First-principles data

Pb2CdSn3S6 (space group C2/m) was studied in DFT (PBEsol), where its theoretical energy band gap equals 0.24 eV.
IrCoSi (space group No. 129) was studied in DFT-LDA, where its cell volume per atom equals 11.9 Å3/atom.
Within HSE06 hybrid DFT, Pb3Cu2Zn2P4 (space group P-3m1) is found to have a theoretical energy band gap of 0.00 eV.
Ga<sub>3</sub>Al<sub>4</sub>As<sub>4</sub>Sb<sub>3</sub> (space group No. 160) was studied in r2SCAN meta-GGA, where its ΔH<sub>f</sub> equals -0.40 eV/atom.
Within DFT (PBEsol), Ca<sub>2</sub>IrInO<sub>6</sub> (space group No. 12) is found to have a power reflection coefficient at 589 nm of 23.83 %, an optical constant n at 589 nm of 2.395, an Im(ñ) at 589 nm of 1.025, an optical constant n at 193 nm of 1.970 and an Im(ñ) at 193 nm of 1.137.
Within HISS, NiAs-type BeSe (at 4 GPa) is found to have an electron effective mass of 0.37 m₀.
As measured, C10H6Te2 (P-1) has a volume of 13.11 Å³/atom (298 K, diffraction). Within HSE06+D3, C<sub>10</sub>H<sub>6</sub>Te<sub>2</sub> (space group No. 2) is found to have a cell volume per atom of 13.2 Å3/atom.
Within LDA+U, Ba<sub>2</sub>NiPtO<sub>6</sub> (space group No. 156) (remark: doubtful) is found to have a cell volume per atom of 13.6 Å3/atom.
Within LDA+U, BaCoSe2O8 (space group R-3) (spins up-up-down) is found to have a total magnetic moment per atom of 0.08 μB per atom.
Within DD-RSH-CAM, Au<sub>3</sub>VS<sub>3</sub>Te (space group No. 160) is found to have a theoretical direct gap E<sub>g</sub>,dir of 1.529 eV.
Within HSE06 hybrid DFT, V<sub>2</sub>NbGa<sub>2</sub> (space group No. 127) (-2.4% uniaxial strain along [110]) is found to have a density of states within about 0.2 eV of the Fermi energy of 0.359 states/eV per atom, a ΔE vs. the undeformed cell of 6.824 meV atom⁻¹ and a tension-positive uniaxial stress of -6.246 GPa.
Within DD-RSH-CAM, Ba<sub>2</sub>HfS<sub>4</sub> (space group No. 55) is found to have a theoretical energy band gap of 2.74 eV.
Within HSE12s, HfTiGe<sub>2</sub>O<sub>8</sub> (space group No. 44) (+1.5% biaxial strain in the (001) plane, other dimensions held) is found to have a theoretical direct gap E<sub>g</sub>,dir of 3.763 eV.
TaNb<sub>2</sub>W<sub>4</sub>Ru (space group No. 166) was studied in DFT (PBEsol), where its cell volume per atom equals 16.0 Å3/atom.
ScAgSe<sub>2</sub> (space group No. 156) was studied in DFT (PBEsol), where its harmonic mean of the directional hole effective masses equals 0.306 m₀, its modulus of rigidity (Hill average) equals 17.05 GPa, its modulus of elasticity (Hill average) equals 47.19 GPa, its single-crystal elastic constant C11 equals 93.23 GPa and its single-crystal elastic constant C12 equals 46.79 GPa.
Within HSE06 hybrid DFT, V6CoSi7 (space group P4/mmm) is found to have a cell volume per atom of 12.1 Å3/atom.
La<sub>2</sub>PbI<sub>2</sub> (space group No. 166) was studied in PBEsol+D3(BJ) (remark: doubtful: the gap is so narrow that the bands may be inverted), where its harmonic mean of the directional hole effective masses equals 0.581 m₀.
NiPtAl<sub>2</sub> (space group No. 123) was studied in LDA (VWN), where its theoretical energy band gap equals 0.00 eV.
Hf<sub>2</sub>ZrSe<sub>4</sub>Te<sub>2</sub> (space group No. 164) (+1.5% biaxial strain in the (0001) plane) was studied in DFT-LDA, where its density of states within about 0.2 eV of the Fermi energy equals 0.175 states/eV per atom.
Within HSE06 hybrid DFT, ZrAuGa (space group No. 194) is found to have a theoretical energy band gap of 0.00 eV.
Within DFT-LDA, Si<sub>4</sub>H<sub>8</sub>N<sub>2</sub>S<sub>2</sub> (space group No. 15) (remark: doubtful: it includes the strain energy of another functional's geometry) is found to have a ΔH<sub>f</sub> of -0.28 eV/atom.
Ga<sub>3</sub>In<sub>4</sub>As<sub>4</sub>Sb<sub>3</sub> (space group No. 160) (-1% biaxial strain in the (0001) plane) was studied in DFT (PBEsol), where its ΔE vs. the undeformed cell equals 2.180 meV atom⁻¹ and its mean in-plane stress σ<sub>∥</sub> (positive = tensile) equals -1.210 GPa.
Within DD-r2SCANH, C<sub>15</sub>H<sub>10</sub>O<sub>2</sub> (space group No. 2) (at 2 GPa) is found to have a theoretical energy band gap of 3.12 eV.
Mo<sub>5</sub>Cu<sub>3</sub>Ni<sub>2</sub> (space group No. 8) (at 10 GPa) was studied in r2SCAN+rVV10, where its density of states within about 0.2 eV of the Fermi energy equals 0.719 states/eV per atom.
K2MnBr4 (space group I4/mmm) was studied in DFT (PBEsol) (remark: not the ground state), where its Debye temperature Θ<sub>D</sub> from the average sound velocity equals 163.1 K.
C<sub>6</sub>H<sub>4</sub>Br<sub>2</sub>O<sub>2</sub>S (space group No. 7) (+2% biaxial strain in the (001) plane) was studied in HSE06+BSE, where its E<sub>B</sub> of the lowest-lying direct exciton equals 1.656 eV and its excitation energy of the lowest-lying bright excitonic state equals 3.484 eV.
RbBrI<sub>6</sub> (space group No. 166) was studied in HSE06+BSE (remark: doubtful), where its optical transition energy (median) equals 2.576 eV.
InGaAl4Sb4P2 (space group No. 8) was studied in MACE-MPA-0+D3(BJ) (machine-learned potential), where its ΔH<sub>f</sub> equals -0.15 eV/atom.
Within r2SCAN meta-GGA, an ultrathin sheet of Pb<sub>2</sub>SSe is found to have a theoretical direct gap E<sub>g</sub>,dir of 1.852 eV.
Within GAM, Mo<sub>4</sub>IrRhCu<sub>2</sub> (space group No. 123) (-1.5% biaxial strain in the (001) plane) is found to have a density of states within about 0.2 eV of the Fermi energy of 1.172 states/eV per atom, a ΔE vs. the undeformed cell of 7.329 meV atom⁻¹ and a mean in-plane stress σ<sub>∥</sub> (positive = tensile) of -5.624 GPa.
Within SevenNet-l3i5 (machine-learned potential), NiCu<sub>6</sub>Ge (space group No. 187) is found to have a single-crystal elastic constant C44 of 39.03 GPa, a polycrystalline Poisson's ratio ν (Hill average) of 0.383, a longitudinal sound speed in the polycrystalline material of 4.977 km s⁻¹, a polycrystalline shear wave velocity of 2.169 km s⁻¹ and a Debye temperature Θ<sub>D</sub> from the average sound velocity of 318.2 K.
Within Hartree-Fock, AgHF2 (space group P63/mmc) is found to have a theoretical direct gap E<sub>g</sub>,dir of 13.15 eV.